Formula, Symmetry, System, experimental value, Method, Volume [Å³ per atom]
tetragonal BaMgAu2Ga, "I-4m2, No. 119", -, -, AM05, 23.4
cubic HfZn3, "Pm-3m, No. 221", -, -, LDA, 15.2
Li2SnI6, R-3, -, -, r2SCAN+rVV10+SOC, 34.2
tetragonal LaPtGeN, "P4/nmm, No. 129", -, -, TM, 17.3
inverse perovskite Sr3SnO, -, under uniaxial strain of +0.8% in the [001] direction, -, optPBE-vdW, 27.8
rhombohedral PbBi2O4, "R-3m, No. 166", -, -, rVV10, 20.1
monoclinic Sr6S5Se, "C2/m, No. 12", -, -, r2SCAN+D3(BJ)-ATM, 27.7
monoclinic LaLuNb2O8, "Cm, No. 8", -, -, PET-MAD-S 1.6 (machine-learned potential), 13.2
orthorhombic In2TlAl2Sb5, "Imm2, No. 44", 6 GPa, -, r2SCAN+D3(BJ), 29.5
rhombohedral TlBiTe2, "R3m, No. 160", -, -, PBEsol, 34.3
tetragonal Rb2Ca2H4ClF, "I4/mmm, No. 139", -, -, PBEsol, 19.8
rhombohedral MnFe2Zn4, "R-3m, No. 166", -, -, MACE-MPA-0 (machine-learned potential), 13.0
white tin (Sn), -, under uniaxial strain of -1.2% in the [100] direction, "unstrained Sn (I41/amd): volume = 27.06 Å³/atom (298 K, diffraction)", TPSS, 27.6
rhombohedral silver fulminate (AgNCO), -, -, volume = 16.27 Å³/atom (diffraction), HSE06, 18.0
sodalite-type Mg4P6N12S, -, -, volume = 12.37 Å³/atom (diffraction), LDA, 12.3
tetragonal CaZnO2, "P4/mmm, No. 123", -, -, PET-OMAD-S (machine-learned potential), 11.7